Calculated properties

KHgInBr6 (P312) by r²SCAN => static k value 9
GeTe2 (P21/c), at 3 GPa by rVV10 (remark: without LO-TO splitting) => highest phonon wavenumber at q = 0 (without LO–TO splitting) 215 1/cm
AgInTe2 (I-42d), +1.5% uniaxial strain along [110] by r²SCAN+rVV10 => mean atomic volume 34 Å3/atom [observed: unstrained AgInTe2 (I-42d): volume 33.02 Å³/atom (diffraction)]
BaPdO3 (R-3) by GGA-PBEsol => me* 2.34 mₑ
Ca2AgAl7 (P-4m2) by r²SCAN => density 3.017 g/cm³, average distance from each atom to its closest neighbor 2.739 angstrom, a-axis lattice constant 4.262 angstrom, cell length c 11.42 angstrom, mean distance d_avg of the 16 nearest atoms from the Ca site 3.419 angstrom
CdSn3Te4 (P4/mmm) by AM05 => DOS near EF (about ±0.2 eV) 0.206 states/eV per atom
IrAsTe (Pmn2_1) by GGA-PBEsol => mean atomic volume 20 Å3/atom
8H-SiC (P63mc), +3% uniaxial strain along [0001], other dimensions held by DD-r²SCANH => calculated band gap 2.9 eV [observed: unstrained SiC (8H, P63mc): band gap 2.86 eV (indirect, exciton gap)]
AlB2N3 (Cm) by rev-vdW-DF2 => mean atomic volume 9 Å3/atom
PbSi3CGe3 (Amm2), under biaxial strain of +0.75% in the (010) plane by GGA-PBEsol (remark: without LO-TO splitting) => highest phonon wavenumber at q = 0 (without LO–TO splitting) 635 1/cm
Ga7P3As2Sb2 (R3m), +3.6% shear deformation between [11-20] and [0001] by PET-OMat-S (machine-learned potential) (remark: without LO-TO splitting) => highest phonon wavenumber at q = 0 (without LO–TO splitting) 347 1/cm
Ti2Sn (P63/mmc), at 4 GPa by GGA-PBEsol => lowest optical phonon frequency at Γ (imaginary shown as negative) 66.03 1/cm